Cd2Zn2SSe3 (Amm2), Te substituting for Se (site 2 of 2), 1 in 12 / r²SCAN / theoretical largest eigenvalue gap in the neighborhood of the Fermi level 1.241 eV / theoretical occupied-unoccupied gap 1.241 eV
LaPdP (P63/mmc) / r²SCAN / theoretical E_gap 0.00 eV
zinc oxide (ZnO) (Pnma) / LDA / theoretical direct band gap 0.772 eV; vs observed: ZnO (wurtzite, P63mc): band gap = 3.37 eV
Sc3Co2Ni7 (C2/m) / optB88-vdW / density of states N(E) averaged over approximately E_F ± 0.4 eV 1.035 states/eV per atom / spin polarization near the Fermi level -30.91 % / highest spin moment of any atom 1.206 Bohr magnetons
Pt7Cu5 (C2), Ga_Pt center (site 3 of 5), substitution level 1/21 / HSE03 / density of states N(E) averaged over approximately E_F ± 0.4 eV 0.580 states/eV per atom
YMgZn11 (P1), two solute atoms far from each other / TM / density of states N(E) averaged over approximately E_F ± 0.4 eV 0.241 states/eV per atom
Sc4Hf3Zr3Co4 (P-1) / GGA-PBEsol / formation enthalpy -0.24 eV atom⁻¹
Mn3Co7Pt2 (Pm) / GGA-PBEsol (remark: doubtful) / lattice parameter a 5.068 Å / lattice constant b 3.530 Å / c 8.001 Å
CsRhSe2 (R-3m) / M05 / theoretical E_gap 2.56 eV
TiPdAu (I4mm), (110) surface, 9.4 Å film / MVS / density of states N(E) averaged over approximately E_F ± 0.2 eV 0.715 states/eV per atom
barium iridate (BaIrO3) (P63mc) / r²SCAN / lattice parameter a 5.779 Å / c 5.094 Å / crystallographic density D_x 8.513 g/cm3 / mean nearest-neighbor separation 2.189 Å / smallest interatomic separation 2.023 Å; vs observed: BaIrO3 (9R, C2/m): density = 8.84 g/cm³ (crystallographic density)
calcium hexafluorotitanate (CaTiF6) (C2/m), (100) face, 4.1 Å thick film / GGA-PBEsol / γ_surf 0.35 J/m^2
Zr3InB (Pm-3m) / GGA-PBEsol / density of states N(E) averaged over approximately E_F ± 0.4 eV 0.588 states/eV per atom / Hill-averaged shear modulus G_H 82.37 GPa / aggregate Young's modulus Y (VRH) 201.6 GPa / elastic constant C11 266.4 GPa / elastic constant C12 49.27 GPa / elastic constant C44 68.40 GPa
Ni8Te(001) surface (I4/mmm), 7.2 Å thick film / GGA-PBEsol / density of states N(E) averaged over approximately E_F ± 0.2 eV 1.509 states/eV per atom / spin polarization near the Fermi level -57.04 % / highest spin moment of any atom 0.457 Bohr magnetons
VZn7 (Fm-3m), Mo_V center, substitution level 1/4 / LDA (remark: doubtful) / density of states N(E) averaged over approximately E_F ± 0.4 eV 0.395 states/eV per atom
potassium hexabromoiridate(IV) (K2IrBr6) (C2/m), (001) face, 11.9 Å thick film / HSE (remark: doubtful) / theoretical E_gap 0.93 eV
Mn6Co5Ga(010) surface (Cmmm), 6.0 Å thick film / PET-OMat-S (machine-learned potential) / γ_surf 2.35 J/m^2
Ir4CoAl5(110) surface (P4/mmm), 4.2 Å thick film / PBEsol+SOC / density of states N(E) averaged over approximately E_F ± 0.2 eV 0.946 states/eV per atom / highest spin moment of any atom 1.109 Bohr magnetons / largest magnitude of the atomic orbital moment μ_L 0.071 Bohr magnetons
YbOBr (P4/nmm) / r²SCAN (remark: doubtful; 4f levels left out) / theoretical largest eigenvalue gap in the neighborhood of the Fermi level 4.767 eV
Ba2Ca2Ag4Te3SF4 (I4mm) / PBEsol+D3(BJ) (remark: doubtful: it includes the strain energy of another functional's geometry) / formation enthalpy -2.05 eV atom⁻¹
Ga4Al4N7As (Cm), V_Ga⁰ center (site 1 of 4), simulation box of 32 atoms / r²SCAN / mean radial displacement of the defect's first coordination shell (positive outward) -0.048 Å / largest displacement of a host atom 2.808 Å
CsZnAs(11-20) surface (P-6m2), 4.2 Å thick film / HISS+SOC / theoretical E_gap 1.95 eV
Mg3Ir2PdIn3(10-10) surface (P-62m), 6.6 Å thick film / r2SCAN+SOC / γ_surf 1.35 J/m^2
Ni5AuIn2 (I4/mmm) / GGA-PBEsol / density of states N(E) averaged over approximately E_F ± 0.4 eV 1.095 states/eV per atom / spin polarization near the Fermi level -7.04 % / highest spin moment of any atom 0.098 Bohr magnetons
InAl4As2Sb3 (Cm) / HSE / theoretical E_gap 0.33 eV
MgZn2S3 (Pmn21), P substituting for S (next to 1 Mg and 3 Zn), 1 in 12 / LDA (remark: doubtful: the moment doesn't fit the electron count, so bands are partly filled on this k-mesh) / net spin magnetization integrated over the cell 0.758 Bohr magnetons / highest spin moment of any atom 0.351 Bohr magnetons
SnPt3S8 (P2/m), two-dimensional crystal, 2 monolayers / HSE06+D3 / theoretical direct band gap 2.374 eV
MoVSe2Te2 (Pm) / PET-OMat-S (machine-learned potential) (remark: doubtful: it includes the strain energy of another functional's geometry) / formation enthalpy -0.48 eV atom⁻¹
arsenic (As) (P-3m1), two-dimensional crystal, 2 monolayers / PBEsol+D3(BJ) / theoretical E_gap 0.83 eV; vs observed: bulk As (Cmce): band gap = 0.29 eV (quoted from a scanning tunnelling study)
Mn2Co3Al (Cmmm) / LDA / net magnetization 1.34 μ_B/atom
Cd2Zn5S6Te (R3m), neutral S vacancy (site 5 of 6), 42-atom cell, from the pure elements / MACE-MPA-0 (machine-learned potential) / E_f 3.29 eV
CsLaTeS (P1) / HSE / crystallographic density D_x 4.680 g/cm3 / mean nearest-neighbor separation 3.156 Å / lattice parameter a 7.852 Å / lattice constant b 7.867 Å / c 8.990 Å / average distance between S and its 3 nearest neighbours 2.915 Å